First-principles data

At the r2SCAN+U level, chromium niobate (I4_1md) shows a volume of 10.9 Å³ per atom.
At the DFT (r2SCAN) level, Sc5C2S3 (R-3m) shows a volume of 15.7 Å³ per atom.
At the hybrid DFT (HSE06) level, AuPdZn2O4 (P2/m) shows a volume of 12.9 Å³ per atom.
At the r2SCAN+U level, cesium metatitanate (Cmce) shows a volume of 22.7 Å³ per atom.
According to r2SCAN+rVV10, AgZn2AlTe4 (I-42m) has a volume of 29.2 Å³ per atom.
According to hybrid DFT (HSE06), W3Mg2O8 (P6_3mc) has a volume of 11.0 Å³ per atom.
At the DFT (r2SCAN) level, IrTc2N (P-6m2) shows a volume of 11.9 Å³ per atom.
At the DFT (LDA) level, Ga2NiY (Cmcm) shows a volume of 16.1 Å³ per atom. Measurements on Ga2NiY (Cmcm) find a volume of 17.18 Å³/atom (diffraction).
At the r2SCAN+rVV10 level, Sc3Pr2S6 (C2/m) shows a volume of 21.9 Å³ per atom.
According to DFT (r2SCAN), Cu2CsSe2 (I4/mmm) has a volume of 24.1 Å³ per atom.
At the hybrid DFT (HSE06) level, WSc2O6 (P4_2/mnm) shows a volume of 11.7 Å³ per atom.
At the DFT (r2SCAN) level, Ba2C12HF (P-6m2) shows a volume of 11.4 Å³ per atom.